Mg7Si2O8(OH)6 phase A: calculated and measured properties

### Density
| source | value | notes |
|---|---|---|
| measured | 2.96 g/cm³ | phase A |
| DFT-r2SCAN | 2.98 g/cm³ | calculated |

### Formation energy
| source | value | notes |
|---|---|---|
| measured | -7114.6 kJ/mol, or -2.5427 eV/atom | formation enthalpy, phase A, 298 K, synthetic sample, drop solution calorimetry |
| measured | -7130 kJ/mol, or -2.5481 eV/atom | formation enthalpy, phase A, 298 K |
| measured | -6935 kJ/mol, or -2.478 eV/atom | formation enthalpy, phase A, 298 K, drop-solution calorimetry |
| DFT-r2SCAN | -2.456 eV/atom | calculated |

### Volume
| source | value | notes |
|---|---|---|
| measured | 8.81 Å³/atom | diffraction |
| DFT-r2SCAN | 8.77 Å³/atom | calculated |